Formula  Space group  Case  Method  Remark  Result  expt.
rhombohedral Ni3IrLu2  R-3m, No. 166  at the lattice parameters of Sc2IrNi3  LDA  -  density of states within about 0.2 eV of the Fermi level 0.817 states/eV per atom  -
Ba2ZrGeO6  Fm-3m  -  GW (G0W0 from r²SCAN)  -  calculated band gap 5.8 eV  -
orthorhombic Al3Mo3Nb2TaTi3  Cmm2, No. 35  -  optB88-vdW  doubtful: it includes the strain energy of another functional's geometry  formation energy -0.3 eV/atom  -
tetragonal SnZn2Ti  P4/mmm, No. 123  -  HSE06  without LO-TO splitting  highest zone-center phonon 260 cm-1  -
CrB-type TaB  -  -0.75% [001] uniaxial strain  optB88-vdW  -  volume 11 Å³/atom  unstrained TaB (Cmcm): volume = 11.21 Å³/atom (diffraction)
LaCuSnS3  P21/m  -  HSEsol  -  calculated band gap 1.9 eV  -
tetragonal Mg4Rb2KCsAs4  I4mm, No. 107  -  GGA-PBEsol  -  calculated smallest direct gap 1.190 eV  -
hexagonal CaHOBr  P6_3mc, No. 186  -  vdW-DF2  -  lowest optical phonon at the zone centre (negative if imaginary) 39.29 cm⁻¹  -
chalcopyrite CdGeAs2  -  -1.5% [110] uniaxial strain  MACE-MPA-0+D3(BJ) (machine-learned potential)  -  volume 25 Å³/atom  -
monoclinic ZnMgGeSe2S2  C2, No. 5  -  GGA-PBEsol  -  static dielectric constant 10  -
monoclinic AlGa3PN3  Pm, No. 6  +1.6% [100] uniaxial strain  r²SCAN  -  energy relative to the unstrained cell 3.075 meV/atom; uniaxial stress, positive in tension 4.714 GPa  -
1T-PtS2  -  -1.5% (10-10) biaxial strain  HSE06+D3  -  volume 18 Å³/atom  unstrained PtS2 (P-3m1): volume = 18.26 Å³/atom (diffraction)
orthorhombic Ga2InP3  Cmc2_1, No. 36  -1.2% (100) biaxial strain  GFN1-xTB (tight binding)  -  energy relative to the unstrained cell 3.012 meV/atom; mean in-plane stress, positive in tension -1.724 GPa  -
orthorhombic ZnAu2Sr2Si5  Amm2, No. 38  -  GGA-PBEsol  -  lowest optical phonon at the zone centre (negative if imaginary) 69.02 cm⁻¹  -
tetragonal RuWMo4  P4/mmm, No. 123  at the lattice parameters of Ta4WRu  HSE06  -  calculated band gap 0.0 eV  -
rhombohedral AuLaSi2  R-3m, No. 166  -  r²SCAN+rVV10  doubtful: it includes the strain energy of another functional's geometry  formation energy -0.6 eV/atom  -